Computed values

| compound | symmetry | case | functional | remark | result | experimental value |
|---|---|---|---|---|---|---|
| CuGaCl4 | I-4, #82 | - | HSE06 | - | calculated smallest direct gap 3.946 eV | - |
| TiSi2O6 | C2, #5 | - | GW (G0W0 from PBEsol) | - | calculated smallest direct gap 7.369 eV | - |
| ordered Ba0.25Sr0.75Se0.25Te0.75 | Amm2, #38 | (010) in-plane biaxial strain of +2% | TPSSh | - | calculated smallest direct gap 2.397 eV | - |
| BaAgBi | P63/mmc | +1.5% biaxial strain in the (11-20) plane | PBE0 | doubtful: the k-points may have missed a band edge, or a crossing of bands | calculated smallest direct gap 0.628 eV | - |
| orthorhombic iodine | Cmce, #64 | - | DD-PBE0 | - | calculated smallest direct gap 1.631 eV | band gap 1.3 eV |
| In2GaYN4 | Amm2, #38 | - | HSE06 | - | calculated smallest direct gap 1.394 eV | - |
| RbNaZnSe2 | C2/c | on the lattice of RbNaZnS2 | mBEEF | - | calculated smallest direct gap 3.132 eV | - |
| ordered Ga0.75Al0.25P0.25As0.75 | P3m1, #156 | - | HSE06 | - | calculated smallest direct gap 1.716 eV | - |
| C6H4F4Br2N2 | P-1, #2 | - | DD-r2SCANH | - | calculated smallest direct gap 7.180 eV | - |
| CuAlSnSe4 | Imma, #74 | - | HSE06 | - | calculated smallest direct gap 0.938 eV | - |
| In2Al2NP3 | Pmm2, #25 | - | PBEsol | - | calculated smallest direct gap 0.244 eV | - |
| Mg3Nb2Se8 | C2/m, #12 | - | PBEsol | - | calculated smallest direct gap 1.276 eV | - |
| CuAlSiO4 | I-4, #82 | - | HSEsol | - | calculated smallest direct gap 3.223 eV | - |
| CF5NS2 | P-1, #2 | 1.5 GPa | sX-LDA | - | calculated smallest direct gap 4.353 eV | - |
| BeMgGe2P4 | I-4 | - | r²SCAN | - | calculated smallest direct gap 1.625 eV | - |
| FeSeO | P21/c, #14 | 10 GPa | HSE06 | - | calculated smallest direct gap 2.985 eV | - |
| Cu2MgSnSTe3 | Cm | on the lattice of Cu2CdSnSTe3 | PBEsol | doubtful: the gap is so narrow that the bands may be crossed or inverted | calculated smallest direct gap 0.168 eV | - |
| ordered In0.25Sc0.25Al0.5N | P3m1, #156 | - | AK13 | - | calculated smallest direct gap 2.373 eV | - |
| Zn3BeN2O | P4/mmm, #123 | - | HISS | doubtful | calculated smallest direct gap 2.276 eV | - |
| ordered CuInTe1.5S0.5 | C2, #5 | - | HSE06 | - | calculated smallest direct gap 0.965 eV | - |
| Zn3SeTe2 | C222, #21 | - | r²SCAN | - | calculated smallest direct gap 0.925 eV | - |
| ordered Cs0.5K2Li0.5Bi | P3m1, #156 | - | HSE06 | - | calculated smallest direct gap 0.507 eV | - |
| NaLi5S6 | R32, #155 | - | vdW-DF | - | calculated smallest direct gap 0.937 eV | - |
| RbK4CuAs2 | R-3m, #166 | - | M06-HF | - | calculated smallest direct gap 5.542 eV | - |
| Pb3Ti2SnO9 | Cm | -1.5% uniaxial strain along [001] | HSEsol | - | calculated smallest direct gap 3.808 eV | - |
| Li2TlAsS4 | I-42m, #121 | under biaxial strain of +1.5% in the (100) plane, other dimensions fixed | HSE06 | - | calculated smallest direct gap 2.646 eV; median energy of the optical transitions 6.795 eV; energy relative to the unstrained cell 1.679 meV/atom; mean in-plane stress, positive in tension 0.874 GPa | - |
| C6H6N2O2 | Pna21 | at 2 GPa | HSE06+D3 | - | calculated smallest direct gap 3.802 eV | - |
| C10H6As4Se4 | Fmmm, #69 | - | HISS | - | calculated smallest direct gap 0.842 eV | - |
| CBr3F3Ge | C2/m | at 3 GPa | HSE06+D3 | - | calculated smallest direct gap 4.658 eV; hole mass (harmonic mean over directions) 1.559 m_e | - |
| SiH2Br2 | C2/c | at 4 GPa | r²SCAN | - | calculated smallest direct gap 5.219 eV | - |
| In5Ga3Te4Se4 | P3m1 | - | HSE06+D3 | doubtful: the cell may not be fully relaxed | calculated smallest direct gap 0.694 eV | - |
| CuGaOSe | P3m1 | - | HSE03 | - | calculated smallest direct gap 0.696 eV | - |